First-principles data

## TiSi2-type RuAl2, at a pressure of 8 GPa
DFT-PBEsol results
lattice constant a: 4.638 Å
lattice constant b: 7.852 Å
lattice constant c: 8.671 Å
density: 6.522 g/cm³
mean distance to the nearest neighbour: 2.536 Å
shortest distance from Ru to its first shell of neighbours: 2.536 Å
experiment: RuAl2 (orthorhombic TiSi2 type, Fddd): a = 8.011, b = 4.716, c = 8.788 Å (ceramic, powder XRD, on the paper's own axes); RuAl2 (Fddd) at ambient pressure: density 6.206 g/cm³ (X-ray)

## tetragonal AgCuAsO4 (space group I-4)
DFT-r2SCAN results
lowest optical phonon at the zone centre (negative if imaginary): 77.78 cm⁻¹

## tetragonal thallium lead triiodide (space group I4/mcm)
DFT-HSE06 results
volume: 46.8 Å³/atom
experiment: TlPbI3 (Cmcm): volume 40.81 Å³/atom (diffraction)

## tetragonal W8Al3B (space group P422)
DFT-r2SCAN results
volume: 14.5 Å³/atom

## monoclinic CsSbO2 (space group C2/c)
SevenNet-l3i5+D3(BJ) (machine-learned potential) results
remark: doubtful: it relaxed to a cell whose proportions differ from the given one's by over 8%
volume: 23.7 Å³/atom

## orthorhombic AgBTeSe (space group I212121)
DFT-PBEsol results
volume: 20.9 Å³/atom

## Sr2Sn4Sb3As (space group Cm)
vdW-DF3-opt1 results
remark: doubtful: it includes the strain energy of another functional's geometry
formation energy: -0.50 eV/atom

## rhombohedral InAlS3 (space group R3m), +2.25% biaxial strain parallel to (0001), zero out-of-plane strain
MS0 results
computed smallest direct gap: 2.454 eV

## tetragonal YPt2Cu (space group P4/mmm)
PET-OMat-S (machine-learned potential) results
shear modulus (Hill average): 54.83 GPa
Young's modulus (Hill average): 146.2 GPa
elastic constant C11: 199.2 GPa
elastic constant C12: 114.1 GPa
elastic constant C13: 115.4 GPa
elastic constant C33: 226.4 GPa

## orthorhombic HfRhPtPd (space group Pmmm)
SevenNet-l3i5 (machine-learned potential) results
remark: without LO-TO splitting
highest zone-center phonon frequency: 200 cm-1

## tetragonal YAuInAl4 (space group P4/mmm)
SevenNet-l3i5 (machine-learned potential) results
lowest optical phonon at the zone centre (negative if imaginary): 29.03 cm⁻¹

## YbHgSn (space group P63mc), -2% biaxial strain in the (0001) plane
optB86b-vdW results
remark: doubtful
density of states within about 0.2 eV of the Fermi level: 0.173 states/eV per atom